Ag2PdO3 (space group R3c)
functional: r²SCAN
formation energy: -0.32 eV per atom

Zn3BeS4 (space group I-42m, tetragonal)
functional: r²SCAN
shear modulus: 42 GPa
Young's modulus: 108 GPa

CoFeO2(OH)2 (space group C2/m, monoclinic)
functional: r2SCAN+rVV10
density ρ: 4.54 g/cm³
E_compound − E_competing phases: 63 meV per atom
cohesive energy: 4.57 eV per atom

HfNb3V7Mo (space group R3m, rhombohedral)
functional: r²SCAN
density ρ: 8.10 g/cm³
E_compound − E_competing phases: 15 meV per atom
cohesive energy: 5.38 eV per atom
DOS(EF): 1.43 per eV per atom

BiSbAsTe3SI (space group R3m, rhombohedral)
functional: HSE06
computed bandgap: 0.83 eV

BaMg2Bi2 (space group P-3m1, trigonal)
functional: r2SCAN+rVV10
shear modulus: 25 GPa
Young's modulus: 61 GPa

AgNi2PdO4 (space group C2/m, monoclinic), double counting: following, bands: r2scan, kelvin: 600
functional: r2SCAN+DMFT at 600 K
resistivity change with the assumed scattering rate scaled by 0.1: 29 %
κel (DMFT, PM phase, T = 600 K): 10.8 W/m-K

In4S5 (space group R-3m, rhombohedral)
functional: r2SCAN+rVV10, for the best-conducting or the mean polarisation
lowest plasmon energy (best-conducting or mean polarization): 1.76 eV

ScSbO4 (space group Cmmm, orthorhombic), temperature: 300
functional: Boltzmann equation in PBEsol
PBEsol-BTE ⟨κ_lat⟩ at 300 K: 28.89 W/m-K
phonon thermal conductivity κph in the direction where it is lowest, from the Boltzmann equation with the PBEsol functional at 300 K: 17.33 W/m-K
κL,max/κL,min at 300 K from the PBEsol phonon BTE: 2.53
PBEsol-BTE average phonon linewidth normalized by frequency at 300 K: 1.08 %
coherence fraction κC/κL at 300 K (PBEsol, BTE): 0.86 %

HfTiCuAl5 (space group Pmm2, orthorhombic), spin-orbit: if heavy
functional: the Boltzmann equation for a metal (r2SCAN, scaled by Ziman's formula, with PBEsol's spin-orbit correction)
Ziman resistivity ρe-ph at T = 77 K (r²SCAN plus SOC correction, if any): 0.88 μΩ cm

CsGaSO3Cl3F (space group P1)
functional: the Bethe-Salpeter equation for an X-ray absorption spectrum (on r2SCAN's bands)
F K-edge XANES first-peak cross section (BSE): 3.07 Mb

Hf3TiN4 (space group R-3m, rhombohedral)
functional: r²SCAN
net magnetization: 0.00 Bohr magnetons per atom

CaPt3O6 (space group C2/m, monoclinic)
functional: r²SCAN
bulk modulus: 58 GPa

wolframite InTaO4 (space group P2/c)
functional: r²SCAN
largest principal value of the lattice thermal conductivity tensor at 300 K calculated with the r²SCAN functional: 16.04 W/m-K

aluminium monotelluride (AlTe) (space group P6_3/mmc, hexagonal)
functional: HSE06+D3
computed direct band gap: 2.60 eV
density ρ: 4.36 g/cm³
E_compound − E_competing phases: 16 meV per atom

HfTi2VCN3 (space group P4/mmm)
functional: r²SCAN
net magnetization: 0.00 Bohr magnetons per atom

Cr4AlB4 (space group Immm)
functional: r²SCAN
V/N: 8.8 Å^3/atom

AcCuO2 (space group R-3m, rhombohedral)
functional: r2SCAN+U
V/N: 19.8 Å^3/atom

LuAu2ScSe2S2 (space group Pmc2_1, orthorhombic)
functional: r2SCANh
formation energy: -1.35 eV per atom

disodium molybdate (Na2MoO4) (space group Fd-3m, cubic)
functional: r²SCAN
V/N: 13.3 Å^3/atom
experiment: volume = 13.50 Å³/atom (298 K, diffraction)

MgV2O4 (space group I4_1/amd, tetragonal)
functional: r²SCAN
density ρ: 4.27 g/cm³
E_compound − E_competing phases: -24 meV per atom
cohesive energy: 5.97 eV per atom
experiment: MgV2O4 (spinel, Fd-3m): density = 4.246 g/cm³ (X-ray density)

In2Ga5Sb3Te6 (space group F222, orthorhombic)
functional: HSE06
net magnetization: 0.00 Bohr magnetons per atom

CsSi8H (space group P2_1/m, monoclinic)
functional: r²SCAN
net magnetization: 0.00 Bohr magnetons per atom

Mg2VIr3 (space group P4/mmm, tetragonal)
functional: r²SCAN
remark: the magnetic order is undecided
maximum on-site magnetic moment: 0.73 μ_B
saturation magnetization: 0.00 T
abs(P(EF)): 0.00 %
min(E_non-FM) − EFM: -3 meV per magnetic atom